Computed values

Cl6K2RbSc [R-3] (+0.5% [11-20] uniaxial strain) was studied in r2SCAN meta-GGA (remark: without LO-TO splitting), where its highest phonon wavenumber at q = 0 (without LO–TO splitting) equals 282 cm^-1. Within DD-RSH-CAM, BeO [P42/mnm] is found to have a calculated band gap Eg of 11.3 eV. As measured, BeO (P63mc) has a band gap of 10.6 eV. K [Im-3m] (under biaxial strain of +2% in the (001) plane) was studied in HISS, where its calculated band gap Eg equals 0.0 eV. In the lab, unstrained K (Im-3m) shows a band gap of 0 eV (a metal, no gap). Within r2SCAN+SOC, C5Ge4Si3 [P3m1] is found to have a mean atomic volume of 13 Å³ per atom. Within PET-MAD-S 1.6+D3(BJ) (machine-learned potential), HgI2Cl [P1] is found to have a mean atomic volume of 36 Å³ per atom. Within vdW-DF2, Sr2LaFeO6 [Fm-3m] (remark: not the ground state) is found to have a ΔEf of -2.7 eV/atom. Ge2Rh2Ti [I4/mmm] (under biaxial strain of +1% in the (001) plane) was studied in HSE06 hybrid DFT, where its calculated band gap Eg equals 0.0 eV. Within DD-r2SCANH, AgCd2GaTe4 [I-42m] (under biaxial strain of +1% in the (001) plane) is found to have a calculated minimum direct energy gap of 1.492 eV.